Simulation summary

Compound & Symmetry & System & Theory & Result & experiment \\
\hline
SrAsH & R3m & - & r2SCAN with independent particles and r2SCAN's gap, at long wavelengths & long-wave birefringence by independent particles 0.074; long-wave refractive index by independent particles 2.57 & - \\
Rb$_{4}$Sb$_{2}$O$_{5}$ & C2/m & - & r2SCAN meta-GGA & energy of formation -1.63 eV/atom & - \\
KAlTe2 & I4/mcm & - & r2SCAN+rVV10 & calculated least direct gap 2.18 eV & - \\
BaFe$_{2}$As$_{2}$ & I4/mmm & - & HSE06 hybrid DFT & calculated least direct gap 0.59 eV & - \\
LaYAu$_{2}$ & Amm2 & - & r2SCAN meta-GGA & energy of formation -0.91 eV/atom & - \\
W2XeS4 & P-6m2 & - & r2SCAN+rVV10 & density-of-states mass of the electrons 1.87 mₑ; electron mass in the lightest direction 0.31 mₑ; electrons' distance to the next band at their edge 0.30 eV; density-of-states mass of the holes 1.14 mₑ; hole mass in the lightest direction 0.91 mₑ; hole mass in the heaviest direction 1.31 mₑ & - \\
ScZnGa$_{2}$ & P4/mmm & - & r2SCAN meta-GGA & net moment 0.00 μB/atom & - \\
LiAs & P2$_{1}$/c & - & r2SCAN meta-GGA & electronic permittivity 11.63; lowest optical vibration at Γ 43 cm⁻¹; highest vibration at Γ, with the longitudinal shift 380 cm⁻¹ & - \\
NaN3 & I4/mcm & - & DFT (PBEsol) & net moment 0.00 μB/atom & - \\
Pd$_{2}$Cu$_{2}$Zn$_{3}$Sn & R$\bar{3}$m & compare: mixture & LDA against the same mixture & energy in LDA above the mixture of its competing phases 69 meV per atom & - \\
Th$_{2}$SiO$_{6}$ & C2 & - & HSE06 hybrid DFT & calculated least direct gap 6.41 eV & - \\
HfTeI & P-1 & - & optB86b-vdW & net moment 0.00 μB/atom & - \\
BiKCs2F6 & Fm-3m & - & HSE06, of the electrons alone, at long wavelengths & birefringence 0.000; refractive index 1.480 & - \\
Cs$_{2}$SnI$_{4}$ & I4/mmm & - & HSE06 hybrid DFT & calculated band gap 1.17 eV & - \\
Li2MgPdO3 & Pmmn & - & r2SCAN meta-GGA & volume 10.2 Å³/atom & - \\
BaZnGe & P6$_{3}$/mmc & - & PBEsol, quasi-harmonic to first order & mean linear thermal expansion at 300 K by PBEsol 15.1 10⁻⁶/K; mean linear thermal expansion from 300 to 1000 K by PBEsol 15.4 10⁻⁶/K; mean Grüneisen parameter at 300 K by PBEsol 1.33; thermal pressure coefficient at 300 K by PBEsol 2.02 MPa/K & - \\
LiBaScF$_{6}$ & F$\bar{4}$3m & - & r2SCAN meta-GGA & energy of formation -3.97 eV/atom & - \\
Zr$_{5}$Ge$_{3}$ & P6$_{3}$/mcm & - & linear response in r2SCAN & electron-phonon coupling λ 0.27 & - \\
Ti$_{6}$VC & R3m & - & r2SCAN meta-GGA & net moment 0.00 μB/atom & - \\
SnRuSe & Pmn2$_{1}$ & element: Sn & a learned potential, harmonic, on a structure that the potential relaxed and DFT didn't & lowest optical phonon at Γ (negative if imaginary) by a learned potential 88 cm⁻¹; highest phonon at Γ without the LO shift by a learned potential 289 cm⁻¹; lowest phonon among the waves that double the cell (negative if imaginary) by a learned potential 59 cm⁻¹; most imaginary phonon (negative, or 0 if there is none) by a learned potential 0 cm⁻¹; top of the phonon spectrum by a learned potential 293 cm⁻¹; mean phonon frequency by a learned potential 181 cm⁻¹ & - \\
Na2ThSb2 & P-3m1 & - & r2SCAN+rVV10 & hole mass in the heaviest direction 0.92 mₑ; holes' distance to the next band at their edge 0.00 eV; electrons' least distance to the next band, among the states near their edge 0.66 eV; holes' least distance to the next band, among the states near their edge 0.00 eV; distance from the electrons' edge to the other spin's 0.00 eV; distance from the holes' edge to the other spin's 0.00 eV & - \\
CaIrO3-type NaZnF$_{3}$ & - & - & HSE06 hybrid DFT & calculated least direct gap 6.98 eV & - \\
YGa & Cmcm & - & DFT (PBE) & energy of formation -0.67 eV/atom & formation enthalpy -140 kJ/mol (powder, high-temperature direct synthesis calorimetry) \\
ZrSCl & Pmmn & wavelength: 633, thickness: 10 & PBEsol, from the optical spectrum & plasma energy of the free electrons 4.08 eV & - \\